Computed values

Cd8S5Se3 in P3m1 by HSE06@PBE => calculated minimum direct energy gap 1.516 eV
SnGeO4, 2D sheet, +0.8% uniaxial strain along a shortest lattice vector by PET-MAD-S 1.6 (machine-learned potential) => lowest Γ-point phonon frequency excluding acoustic modes (imaginary reported as negative) 126.1 cm^-1
anatase-type tin(IV) oxide in I4_1/amd, -1.2% biaxial strain in the (001) plane by PBEsol => cell parameter a 3.966 Å, lattice parameter c 10.41 Å, crystallographic density Dx 6.110 g cm⁻³, average nearest-neighbor distance 2.047 Å, minimum first-shell distance around O 2.047 Å, longest O–neighbour distance in the first coordination sphere 2.096 Å; vs experimental value: unstrained SnO2 (tetragonal, P42/mnm): density = 7 g/cm³
W2NbS6, 2D sheet, +1.2% uniaxial strain along a shortest lattice vector by GFN1-xTB (tight binding) => electronic density of states near the Fermi level (within about 0.2 eV) 0.616 states/eV per atom, energy relative to the unstrained structure 1.015 meV atom⁻¹, in-plane uniaxial stress (+ tensile, − compressive) 1.007 N/m
MoNbN2 in P-6m2, at 20 GPa by PBEsol => mean atomic volume 9.7 Å³/atom
ZnCdO2 in P-4m2, -1.5% uniaxial strain along [100] by revPBE+D3 => calculated minimum direct energy gap 0.179 eV
AlInAs2 in P-3m1, at 1 GPa by rVV10 => mean atomic volume 25.7 Å³/atom
GaInO3 in R-3 by PBEsol => mean atomic volume 11.2 Å³/atom; vs experimental value: GaInO3 (P63/mmc): volume = 11.42 Å³/atom (diffraction)